First-principles data

Within DFT (PBE), the (010) surface of WMo3N2 in Imm2 (4.2 Å film) is found to have a density of states within about 0.2 eV of the Fermi level of 0.845 states/eV per atom.

A neutral O vacancy (site 3 of 4) in Mg3ZnSiGeO8 in P3m1 (28-atom cell, from the pure elements) was studied in DFT-LDA (remark: doubtful: it includes the strain energy of another functional's geometry), where its defect formation energy equals 6.6 eV.

EuGe2-type Ge2Sr was studied in DFT (PBEsol), where its lattice constant a equals 4.121 Å and its lattice constant c equals 5.057 Å. In the lab, Ge2Sr (P-3m1) shows a = 4.104, c = 5.165 Å (diffraction).

Within DFT (PBE), F6GeKRb in P3m1 is found to have a computed smallest direct gap of 5.810 eV.

Within PET-OMat-S (machine-learned potential), As substituting for Si in B20 CoSi in P213 (1 in 16) is found to have a substitution energy of 1.6 eV.

MgSn3O4 (magnesium tin oxide) in Pmm2 was studied in r2SCAN+D3(BJ), where its hole mass (harmonic mean over directions) equals 0.588 m_e.

Within RPBE, O substituting for C (next to 2 Hf and 4 Zr) in HfZrC2 in P4/mmm (25% O) is found to have a density of states within about 0.4 eV of the Fermi level of 0.226 states/eV per atom.

libethenite Cu2HO5P was studied in SevenNet-0+D3(BJ) (machine-learned potential), where its energy of formation equals -1.3 eV per atom. Experiment gives it a formation enthalpy of -1384 kJ/mol (powder, 298.15 K, acid-solution calorimetry in 5 N HCl).

Within DFT (PBE), the (001) surface plane of rocksalt CaSe in Fm-3m (film 17.9 angstroms in thickness) is found to have an ionization potential of 4.8 eV.

The (100) surface plane of O'3-NaNiO2 (film 10.0 angstroms in thickness) was studied in DFT (PBEsol), where its ionization potential equals 5.1 eV.

A Ti substitutional on Ga in Li3SrGaTe4 (lithium strontium gallium telluride) in P-43m (1/4 substitution) was studied in PBE+U (remark: doubtful: the moment doesn't fit the electron count, so bands are partly filled on this k-mesh), where its net spin moment of the cell equals 0.750 μB and its largest spin moment on one atom equals 0.709 μB.

CdS2Se2Te4Zn7 in Pm was studied in PET-OMat-S (machine-learned potential), where its bulk modulus equals 48 GPa.